First-principles data

orthorhombic Rb₄Li₂BiSb (Amm2, No. 38), -1.5% uniaxial deformation along [001] by HSE06 → a-axis length 6.623 Å, cell parameter along the b axis 11.19 Å, unit cell dimension c 8.721 Å, density ρ 3.529 g/cc, ⟨dNN⟩ 3.222 Å, min. Sb–1NN distance 2.673 Å
cubic Cs₃TeO₄F (P4̄3m, No. 215), (111) biaxial strain, ε = -1.5% by r2SCAN → a-axis length 6.145 Å, density ρ 4.364 g/cc, ⟨dNN⟩ 2.357 Å, min. F–1NN distance 3.044 Å, longest F–X distance (X = first-shell neighbor) 3.101 Å, strain perpendicular to the (111) plane 1.231 %
monoclinic Sr₃In₂As₄ (C2/m, No. 12) by PBEsol → a-axis length 14.45 Å, cell parameter along the b axis 4.337 Å, unit cell dimension c 10.86 Å, density ρ 4.975 g/cc, ⟨dNN⟩ 2.762 Å, β (conventional cell) 129.0 degrees
tetragonal ZrNiCuSi₂ (I4̄m2, No. 119) by r2SCAN → a-axis length 3.739 Å, unit cell dimension c 9.914 Å, density ρ 6.461 g/cc, ⟨dNN⟩ 2.409 Å
NaYO2 (P63/mmc) by r2SCAN → a-axis length 3.391 Å, unit cell dimension c 11.26 Å, density ρ 4.263 g/cc, ⟨dNN⟩ 2.351 Å
tetragonal YRu₂GeAs (I4mm, No. 107) by r2SCAN → a-axis length 4.205 Å, unit cell dimension c 9.907 Å, density ρ 8.316 g/cc, ⟨dNN⟩ 2.579 Å, avg. distance from As to its 5 NNs 2.442 Å
orthorhombic Ca₂Rh₂Zn (Immm, No. 71) by r2SCAN → a-axis length 4.080 Å, cell parameter along the b axis 5.673 Å, unit cell dimension c 8.658 Å, density ρ 5.823 g/cc, ⟨dNN⟩ 2.710 Å
pyrite-type GeN₂ by PBEsol → a-axis length 4.687 Å, density ρ 6.493 g/cc, ⟨dNN⟩ 1.630 Å, average distance from N to the nearest atom 1.436 Å [expt.: a = 4.67 Å]
trigonal InAl₅AsSb₅ (P3m1, No. 156), (112̄0) biaxial strain, ε = +3% by HSE06 → a-axis length 4.438 Å, unit cell dimension c 21.95 Å, density ρ 4.240 g/cc, ⟨dNN⟩ 2.658 Å, min. As–1NN distance 2.506 Å, longest As–X distance (X = first-shell neighbor) 2.721 Å
K2PtS2 (Cmc21) by r2SCAN → a-axis length 3.625 Å, cell parameter along the b axis 11.57 Å, unit cell dimension c 11.87 Å, density ρ 4.503 g/cc, ⟨dNN⟩ 2.701 Å, avg. distance from Pt to its 4 NNs 2.374 Å
monoclinic CdAlSiN₃ (P2₁, No. 4) by HSE06 → a-axis length 5.557 Å, cell parameter along the b axis 5.050 Å, unit cell dimension c 5.566 Å, density ρ 5.136 g/cc, ⟨dNN⟩ 1.845 Å, β (conventional cell) 119.9 degrees
tetragonal Cs₂Na₂OAt₂ (I4/mmm, No. 139) by r2SCAN → a-axis length 5.284 Å, unit cell dimension c 18.69 Å, density ρ 4.759 g/cc, ⟨dNN⟩ 2.922 Å, avg. distance from Na to its 2 NNs 2.642 Å